Simulation summary

Formula; Symmetry; Method; Remark; Cell volume per atom [Å³/atom]; observed
iron; Fm-3m, cubic; DFT-PBEsol; doubtful; 9.9; volume 11.58 Å³/atom (diffraction)
Mg2BaP2; P-3m1, trigonal; DFT-PBE; -; 25.4; -
RbNaTe; F-43m; PBE+D3; -; 43.4; -
alpha-sodium metavanadate; -; MACE-MPA-0 (machine-learned potential); -; 15.3; NaVO3 (Cc): volume 13.74 Å³/atom (diffraction)
BiCs6Sb; P4/mmm, tetragonal; LAK; -; 52.1; -
L12 AuPd3; Pm-3m, cubic; DFT-PBEsol; -; 15.1; -
B6N3AsP2; P31m, trigonal; DFT-PBE; -; 9.2; -
WTi; Cmmm, orthorhombic; MACE-MPA-0 (machine-learned potential); -; 16.1; -
chalcopyrite-type zinc germanium phosphide; -; DFT-PBEsol; -; 19.8; volume 20.05 Å³/atom (diffraction)
TaNbP2; C2; DFT (LDA); -; 15.3; -
Sn2Si3Ge5; C2; DFT-r2SCAN; -; 23.9; -
TiGe3O8; P3m1, trigonal; PET-MAD-S 1.6 (machine-learned potential); -; 21.5; -
Na4O12I3Br; R3, rhombohedral; MACE-MPA-0 (machine-learned potential); -; 16.5; -
Ga4CO4; Cmc2_1, orthorhombic; MACE-MPA-0 (machine-learned potential); -; 14.1; -
CdMg5; P-62m, hexagonal; PET-MAD-S 1.6 (machine-learned potential); -; 21.9; -
Be3MgO4; P3m1, trigonal; DFT-PBE; -; 8.3; -
NbTaLiNaO6; R3, rhombohedral; MACE-MPA-0 (machine-learned potential); -; 11.8; -
InSbSTe2; R3m, rhombohedral; PBE+D3(BJ); -; 28.2; -
Ag2InMg3Sr2; I4mm, tetragonal; MACE-MPA-0 (machine-learned potential); -; 26.5; -
Cd3SeTe2; Imm2, orthorhombic; bond-order (force field); -; 31.7; -
Al4Cu; C2/m, monoclinic; DFT-PBE; -; 15.4; -
PtZrSi2; Pmn2_1, orthorhombic; MACE-MPA-0 (machine-learned potential); -; 15.7; -
GeWO5; Cm, monoclinic; SevenNet-l3i5 (machine-learned potential); -; 12.2; -
VTaO5; Pmc2_1, orthorhombic; DFT-PBE; -; 16.1; VTaO5 (Pnma): volume 16.19 Å³/atom (diffraction)